Calculated properties

crystal & space group & system & measured & functional & remark & mean atomic volume [Å³ per atom] \\
\hline
MgZn2O3 & P-3m1 & - & - & DFT (r2SCAN) & - & 9.6 \\
Ba$_{6}$ZrO$_{8}$ & Fm$\bar{3}$m, cubic & - & - & SevenNet-0 (machine-learned potential) & - & 21.4 \\
BaZnTe2O7 & Ama2 & -2% biaxial strain in the (001) plane & unstrained BaZnTe2O7 (Ama2): volume 14.12 Å³/atom (296 K, diffraction) & DFT (PBEsol) & - & 13.7 \\
Sc$_{4}$AsSe$_{3}$ & Cmmm, orthorhombic & biaxially strained by +1% in the (001) plane & - & vdW-DF2 & - & 22.6 \\
PtPd & Pmmn, orthorhombic & - & - & DFT (LDA) & - & 14.4 \\
BaPtZn & P6$_{3}$/mmc, hexagonal & - & - & HSE12 & - & 26.5 \\
BaPdZn$_{2}$ & R$\bar{3}$m, rhombohedral & - & - & TM & doubtful: the cell isn't fully relaxed & 23.5 \\
AuGaS$_{2}$ & P4$_{2}$/m, tetragonal & - & - & DFT (r2SCAN) & - & 28.5 \\
B$_{4}$N$_{3}$P & Pm, monoclinic & - & - & DFT (r2SCAN) & - & 7.3 \\
NbPtCu & P$\bar{6}$m2, hexagonal & - & - & r2SCAN+SOC & - & 14.8 \\
Hf$_{2}$ZrS$_{6}$ & Cm, monoclinic & -1% [100] uniaxial strain & - & PET-OMAD-S (machine-learned potential) & - & 21.7 \\
Sc$_{6}$Al$_{2}$CO & Fm$\bar{3}$m, cubic & - & - & SCAN & - & 17.4 \\